cerium gallate (CeGaO3) (Pm-3m) by MACE-MPA-0 (machine-learned potential) => volume per atom 11.8 Å³ per atom
C2CaFe2 (I4/mmm), pressurized to 2 GPa by r2SCAN => volume per atom 11.6 Å³ per atom
CuGaO2 (Pna21) by PET-OMat-S (machine-learned potential) => volume per atom 12.3 Å³ per atom; vs measured: volume = 11.90 Å³/atom (293 K, diffraction)
Al3HfNiPt2Zr2 (Amm2) by SevenNet-l3i5 (machine-learned potential) => volume per atom 17.3 Å³ per atom
AuS2V (R-3m) by WC => volume per atom 16.4 Å³ per atom; vs measured: AuS2V (P63/mmc): volume = 16.49 Å³/atom (diffraction)
Ba2SnGeO6 (P4/mmm) by MACE-MPA-0 (machine-learned potential) => volume per atom 13.6 Å³ per atom
osmium tetroxide (OsO4) (I-42m), pressurized to 4 GPa by r2SCAN+D3(BJ) => volume per atom 13.2 Å³ per atom; vs measured: OsO4 (C2) at ambient pressure: volume = 16.43 Å³/atom (diffraction)
Se6SnTi2 (P-31m), pressurized to 0.5 GPa by r2SCAN+D3(BJ) => volume per atom 23.1 Å³ per atom
CuPPd5 (P4/mmm) by r2SCAN => volume per atom 14.6 Å³ per atom
CuBiSeTe (R-3m) by PET-OMat-S+D3(BJ) (machine-learned potential) => volume per atom 25.9 Å³ per atom
scandium monotelluride (ScTe) (P63/mmc), +1.5% equibiaxial strain in (10-10) by WC => volume per atom 24.7 Å³ per atom; vs measured: unstrained ScTe (P63/mmc): volume = 24.71 Å³/atom (293 K, diffraction)
Cl2HgPb2S2 (C2/m) by r2SCAN => volume per atom 29.7 Å³ per atom
bismuth tungstate (Bi2WO6) (Aea2), +2% equibiaxial strain in (100) by PBEsol => volume per atom 14.2 Å³ per atom; vs measured: unstrained Bi2WO6 (Pca21): volume = 13.55 Å³/atom (diffraction)
Ag2LiP2Yb (P-3m1) by r2SCAN+rVV10 => volume per atom 17.2 Å³ per atom
Pb4S2SeTe (R3m), R3m order with 20% unlike pairs by r2SCAN => volume per atom 29.3 Å³ per atom
As2La4SSe2 (C2/m), [010] axis strained uniaxially by -1% by r2SCAN => volume per atom 28.8 Å³ per atom